{"formula": "MoSSe", "sg": "P3m1, #156", "xc": "GFN1-xTB (tight binding)", "remark": "doubtful: it relaxed to a cell whose proportions differ from the given one's by over 8%", "calculated widest gap near the Fermi level [eV]": 0.773, "calculated gap between filled and empty levels [eV]": 0.773, "measured": "MoSSe (Janus 1H monolayer, P3m1): optical gap = 1.75 eV (monolayer, 77 K, photoluminescence)"}
{"formula": "Ag₂InGaTe₄", "sg": "I4̄2m, #121", "case": "neutral Ga on the Ag site, periodic cell with 32 atoms", "xc": "hybrid DFT (HSE06)", "calculated widest gap near the Fermi level [eV]": 0.355, "calculated gap between filled and empty levels [eV]": 0.000, "measured": "AgGa0.5In0.5Te2 (alloy, I-42d): band gap = 1.16 eV (film, 295 K, optical absorption edge)"}
{"formula": "RbKFe₂Se₄", "sg": "C2, #5", "case": "P substitutional on Se (5-fold site), 1-in-16 replacement", "xc": "r²SCAN+rVV10", "calculated widest gap near the Fermi level [eV]": 0.551, "calculated gap between filled and empty levels [eV]": 0.181}
{"formula": "Cu₂CdSnTe₄", "sg": "I4̄2m, #121", "case": "Ca substitutional on Cd, 1-in-4 replacement", "xc": "HISS", "calculated widest gap near the Fermi level [eV]": 1.208, "calculated gap between filled and empty levels [eV]": 1.208}
{"formula": "ZrTi₃O₈", "sg": "P4̄m2, #115", "case": "neutral Ti vacancy (site 1 of 2), periodic cell with 48 atoms", "xc": "DSH", "remark": "doubtful", "calculated widest gap near the Fermi level [eV]": 1.450}
{"formula": "CsRbMgSn", "sg": "Amm2, #38", "xc": "HISS", "calculated widest gap near the Fermi level [eV]": 0.602, "calculated gap between filled and empty levels [eV]": 0.602}
{"formula": "Be₃ZnTe₄", "sg": "P4̄3m, #215", "xc": "OFR2", "calculated widest gap near the Fermi level [eV]": 2.054, "calculated gap between filled and empty levels [eV]": 2.054}
{"formula": "B3Si", "sg": "Imma", "case": "V substituting for Si (site 1 of 2), 1 in 8", "xc": "DFT-PBEsol", "calculated widest gap near the Fermi level [eV]": 0.206, "calculated gap between filled and empty levels [eV]": 0.206, "measured": "undoped B3Si (Imma): band gap = 2.0 eV (diffuse reflectance)"}